First-principles data

At the DFT-PBEsol level, YPtP (space group P-6m2) shows a density of states within about 0.4 eV of the Fermi level of 0.389 states/eV per atom. At the vdW-DF-cx level, the (010) surface of PdSe2 (space group Pa-3) (9.0 Å film) shows a theoretical band gap of 0.0 eV. Experimentally, bulk PdSe2 (layered pentagonal, Pbca) has a band gap of 0.5 eV (optical transmission and reflection). At the DFT (LDA) level, the (010) surface of Y3Ni2Si2 (space group Immm) (8.1 Å film) (remark: doubtful: it includes the strain energy of another functional's geometry) shows a surface energy of 1.6 J/m². According to r²SCAN+D3(BJ), tetragonal Ag2HgGeTe4 (space group No. 82) has a theoretical gap between filled and empty levels of 0.128 eV. At the DFT-HSE06 level, a (100) film of ZrS (about 9 Å thick, with O for the outermost S) shows a density of states within about 0.2 eV of the Fermi level of 0.440 states/eV per atom. According to DFT-r2SCAN, tetragonal Ba2AuP (space group No. 139) has a volume of 31 Å³ per atom. At the r²SCAN+D4 level, Se substituting for I (Se_I) (site 2 of 2) in orthorhombic Cs4AgI3 (space group No. 65) (substitution level 1/12) (remark: doubtful: it includes the strain energy of another functional's geometry) shows a substitution energy of 2.5 eV. At the DFT-PBEsol level, In5GaP4As2 (space group Cm) shows an energy of formation of -0.2 eV per atom. At the DFT-PBEsol level, a neutral vacancy on the vanadium sublattice (v_V) in cubic ZrV4Mo (space group No. 216) (periodic cell with 24 atoms) shows a density of states within about 0.4 eV of the Fermi level of 1.214 states/eV per atom. According to DFT (LDA), tetragonal Sr2Sb (100) (space group No. 139) (12.4 Å slab) (remark: doubtful: it includes the strain energy of another functional's geometry) has a surface energy of 0.6 J/m². According to r²SCAN+SOC, orthorhombic LaAuGaAl2 (100) (space group No. 44) (8.6 Å slab) has a density of states within about 0.2 eV of the Fermi level of 0.551 states/eV per atom. At the PBEsol+DMFT level, H substituting for O (site 1 of 3) in Mg3V2O8 (space group Cmce) (1 in 16) shows a largest lasting moment of a d shell in the paramagnet of 1.009 μB and a largest instantaneous moment of a d shell of 1.653 μB. At the HISS level, tetragonal Cs2HgSnTe4 (100) (space group No. 121) (13.5 Å slab) shows a theoretical band gap of 2.0 eV. According to MACE-MPA-0 (machine-learned potential), Mg2Hg4S2Te3Se (space group Cm) has a shear modulus (Hill average) of 13.44 GPa, a Young's modulus (Hill average) of 36.00 GPa, a highest zone-centre vibration of the computed cell of 249.6 cm⁻¹, an energy of mixing from MgHg2STe2 and MgHg2SSe2 in the P3m1 structure of -2.854 meV/atom, a Poisson's ratio (Hill average) of 0.340 and a longitudinal speed of sound in a polycrystal of 3.018 km/s. At the DFT-r2SCAN level, monoclinic CuAgBiO3 (space group No. 7) shows a volume of 14 Å³ per atom. At the PBEsol+D3(BJ) level, orthorhombic Cs3KRb2S6 (space group No. 44) shows a mean electron mass of 0.78 electron masses.